First-principles data

crystal, symmetry, system, observed, method, remark, result
TiSnO4, "I-4m2, #119", -, -, HSE06, doubtful: it includes the strain energy of another functional's geometry, excess enthalpy over a mechanical mixture of I41/amd SnO2 and I41/amd TiO2 41.47 meV/atom
Ca2Mg4AsBi3, "P3m1, #156", "In_Mg center (site 3 of 4), dopant: In, 25%", -, WC, -, computed gap between the highest occupied and lowest unoccupied levels 0.000 eV
θ-Al2Cu, I4/mcm, "(100) surface, 9.1 Å film", "bulk Al2Cu (Al2Cu type, I4/mcm): band gap = 0 eV (a metal, no gap)", r2SCAN, -, computed band-gap energy 0.0 eV
magnesium telluride, "P6422, #181", -, MgTe (F-43m): band gap = 3.67 eV (2 K), HSE06@PBE, -, computed band-gap energy 2.5 eV
kalsilite (KAlSiO4), "P63, #173", "Sb_Si center, site fraction 1/6", -, PBEsol, -, total magnetic moment per cell 1 μ_B; max. atomic spin moment ms 0.173 μ_B
CuPt-ordered InAs0.5Sb0.5, -, -, -, PBEsol, -, cell volume per atom 31 Å3/atom
trirutile magnesium ditantalate(001) slab, -, 13.8 Å thick film, -, PBEsol, -, CBM depth below vacuum 4.8 eV
ScZnInO4(11-20) slab, "R3m, #160", 3.4 Å thick film, -, PBE, doubtful: it includes the strain energy of another functional's geometry, surface energy per unit area 1.0 J/m^2
scrutinyite-type tin(IV) oxide(001) slab, -, 7.9 Å thick film, -, LDA, -, surface energy per unit area 1.9 J/m^2
zinc-blende BP, F-43m, "(110) surface, 6.4 Å film", -, PBEsol, -, ionization potential (IP) 5.7 eV
germanium carbide, -, two-dimensional (2D) nanosheet, -, PBEsol, -, lattice parameter a 3.235 angstrom; mean NN distance 1.868 angstrom; out-of-plane distance between the outermost atoms 0.000 angstrom; mean bond length at the Ge site for 3-fold coordination 1.868 angstrom
ordered Zn0.25Cd0.75S, "P-43m, #215", -, -, PBEsol+D3(BJ), -, computed largest gap near EF 1.156 eV; computed gap between the highest occupied and lowest unoccupied levels 1.156 eV
In5P2AsSb2, "Cm, #8", -, -, PET-OMat-S (machine-learned potential), -, E_form -0.2 eV atom⁻¹
ZrSnSe4, -, "neutral Va_Sn center in a sheet, 36-atom supercell, referenced to the pure elements", -, PW91, doubtful: it includes the strain energy of another functional's geometry, formation energy E_f 2.9 eV
TaTiS2Se2, "C2/m, #12", "two-dimensional (2D) nanosheet, 2L", -, PBE+D3(BJ), -, work function 5.1 eV
BeCd3Zn2S6, P3m1, "neutral Zn-on-Cd antisite (site 2 of 3), 36-atom cell", -, r2SCAN, -, average outward relaxation of the first-neighbor shell around the defect -0.172 angstrom